Simulation summary

the niobium palladium antimonide NbPd6Sb (P4/mmm) was studied in PET-OMAD-S (machine-learned potential), where its bulk modulus K equals 177 GPa.
Mg2LaTaO6 (R-3) was studied in HSE06 hybrid DFT (remark: doubtful), where its conduction-band effective mass equals 1.04 mₑ.
Se4O9 (R-3) (-3% biaxial strain in the (0001) plane) was studied in vdW-DF3-opt1, where its total energy per atom referenced to zero strain equals 14.68 meV atom⁻¹ and its avg. in-plane stress (+ = tension) equals -6.642 GPa.
the barium lanthanum ruthenium oxide Ba2LaRuO6 (P-1) (+0.5% biaxial strain in the (100) plane) was studied in r2SCAN meta-GGA (remark: not the ground state), where its cell volume per atom equals 15.8 Å³ per atom. In experiments on unstrained Ba2LaRuO6 (P-1), the volume is 15.59 Å³/atom (diffraction).
intermetallic Ti2WNi (P4/mmm) was studied in EAM (force field) (remark: doubtful: it relaxed to a cell whose proportions differ from the given one's by over 8%), where its cell volume per atom equals 15.6 Å³ per atom.
Within DFT (PBEsol), Cs2TeI6 (Fm-3m) is found to have a calculated min. direct gap of 1.523 eV.
Rh5Mg (Cmmm) was studied in r²SCAN+SOC, where its calculated electronic band gap equals 0.00 eV.
Within DFT (PBEsol), PtCuSb2 (P-3m1) is found to have a cell volume per atom of 19.8 Å³ per atom.